| Formula | Space group | System | experimental value | Theory | Remark | Result |
|---|---|---|---|---|---|---|
| ZrPdTe2S2 | P2/m | on the lattice of PtPdTe2S2 | - | AM05 | - | average DOS within approximately ±0.2 eV of the Fermi level 0.291 states/eV per atom |
| Zr$_{2}$NC | R$\bar{3}$m, #166 | - | - | DFT (PBE) | doubtful: it includes the strain energy of another functional's geometry | ΔE$_{f}$ -1.4 eV atom⁻¹ |
| Ga$_{4}$Al$_{4}$NP$_{7}$ | Cm, #8 | - | - | DFT (r2SCAN) | - | directionally averaged hole effective mass (harmonic mean) 0.296 m_e |
| PbSe (lead selenide) | Cmcm, #63 | - | PbSe (Fm-3m): electron mass 0.07 m_e (300 K) | rev-vdW-DF2 | - | average electron effective mass 0.12 m_e |
| CdHgZn$_{2}$S$_{4}$ | P3m1, #156 | - | - | PBE+D3 | - | V/N 22 Å³/atom |
| ScGe$_{2}$GaSe$_{5}$ | P3m1, #156 | - | - | DFT (LDA) | - | ΔE$_{f}$ -0.7 eV atom⁻¹ |
| Ga$_{2}$InP$_{3}$ | P3m1, #156 | -2.25% equibiaxial strain in (0001) | - | GLLB-SC | - | directionally averaged hole effective mass (harmonic mean) 0.268 m_e |
| SiGe | P6$_{3}$/mmc, #194 | - | - | GFN1-xTB (tight binding) | - | average DOS within approximately ±0.2 eV of the Fermi level 0.463 states/eV per atom; mean Fermi speed 6.431 10⁵ m/s; G$_{VRH}$ 33.80 GPa; Young's modulus (Voigt–Reuss–Hill average) 91.53 GPa; ΔE (vs. Pmna phase) 386.2 meV/atom |
| CrMnPt$_{2}$Cd$_{2}$ | R3m, #160 | - | - | DFT (PBE) | not the ground state | average DOS within approximately ±0.2 eV of the Fermi level 0.587 states/eV per atom; electron spin polarization in an energy window around E$_{F}$ 22.11 %; largest on-site spin moment 4.083 μ_B |
| BaSrHfTiO$_{6}$ | Pmmm, #47 | - | - | DFT (PBEsol) | - | a 4.053 Å; lattice constant b 5.687 Å; unit cell dimension c 5.691 Å; density ρ 6.928 g cm⁻³; avg. NN distance r$_{NN}$ 2.153 Å; d$_{min}$(Ba–first shell) 2.844 Å |
| PtNi$_{3}$SiGe$_{3}$ | Pm, #6 | uniaxial strain ε = -1.6% along [001] | - | DFT (PBE) | - | maximum first-shell Pt–neighbour separation r$_{max}$ 2.893 Å; average strain perpendicular to the loading direction 0.514 % |
| Ga4As3P | P-43m | on the lattice of Al4As3P | - | DFT (PBE) | - | avg. NN distance r$_{NN}$ 2.434 Å; mean distance between the gallium site and the 4 closest atoms 2.457 Å |
| ZrTaCSi | R3m, #160 | - | - | r2SCAN+rVV10 | - | computed E$_{g}$ 0.0 eV |
| KLi$_{3}$H$_{8}$N$_{4}$ | I$\bar{4}$, #82 | - | - | vdW-DF-C09 | doubtful: it includes the strain energy of another functional's geometry | ΔE$_{f}$ -0.6 eV atom⁻¹ |
| AlCNa3Se | Ima2, no. 46 | +1% biaxial strain parallel to (001) | - | DFT (PBEsol) | doubtful | directionally averaged hole effective mass (harmonic mean) 1.686 m_e |
| SnSi$_{2}$CGe$_{2}$ | P3m1, #156 | -2% equibiaxial strain in (0001) | - | r2SCAN+SOC | - | V/N 19 Å³/atom |
| VZn$_{3}$ | Pm$\bar{3}$m, #221 | - | volume 14.24 Å³/atom (diffraction) | DFT (PBEsol) | - | V/N 13 Å³/atom |
| SnGeF$_{8}$ | C2/m, #12 | - | - | PET-MAD-S 1.6+D3(BJ) (machine-learned potential) | - | lowest optical-branch frequency at the BZ center (negative for an imaginary mode) -165.4 cm-1 |
| Li$_{2}$ZnSnS$_{4}$ | I$\bar{4}$, #82 | - | - | vdW-DF-cx | - | V/N 22 Å³/atom |
| InAuCuSn | P3m1, #156 | - | - | DFT (PBEsol) | - | V/N 20 Å³/atom |
| NaI | Pm-3m | - | NaI (Fm-3m): volume 33.90 Å³/atom (diffraction) | DFT (PBEsol) | - | V/N 32 Å³/atom |
| MgZn$_{4}$O$_{5}$ | Imm2, #44 | uniaxial strain ε = -1.2% along [010] | - | DFT (PBEsol) | - | V/N 12 Å³/atom |
| CsAu$_{3}$O$_{2}$ | P$\bar{3}$m1, #164 | -2.25% equibiaxial strain in (10$\bar{1}$0) | - | PBE+D3 | doubtful | average electron effective mass 1.79 m_e |
| CuSe | Cmcm | - | - | PBEsol+D3(BJ) | doubtful: it includes the strain energy of another functional's geometry | ΔE (vs. P63/mmc phase) -17.17 meV/atom |
| BaSrZr$_{2}$O$_{6}$ | Fm$\bar{3}$m, #225 | - | - | DFT (PBEsol) | without LO-TO splitting | maximum zone-center phonon frequency (no LO-TO splitting) 824 cm-1 |
| Pb3SO6 | Cmcm | - | - | DFT (LDA) | - | average electron effective mass 0.69 m_e |
| Sc2La | Fd-3m | - | - | PET-OMAD-S (machine-learned potential) | - | V/N 29 Å³/atom |
| HfWSi$_{4}$ | Amm2, #38 | - | - | PET-OMat-S (machine-learned potential) | - | V/N 15 Å³/atom |
| GeSc$_{4}$Te$_{7}$ | P$\bar{3}$m1, #164 | - | - | r2SCAN+rVV10 | - | V/N 29 Å³/atom |
| TaNbP$_{2}$ | Pmm2, #25 | Pmm2 ordered phase, 12% dissimilar pairs | - | DFT (r2SCAN) | - | V/N 16 Å³/atom |
| HfZr$_{2}$NbO$_{8}$ | P$\bar{4}$m2, #115 | - | - | SevenNet-0 (machine-learned potential) | - | lowest optical-branch frequency at the BZ center (negative for an imaginary mode) 13.19 cm-1 |
| Sr$_{2}$InPS$_{6}$ | Pmm2, #25 | - | - | DFT (PBEsol) | - | V/N 24 Å³/atom |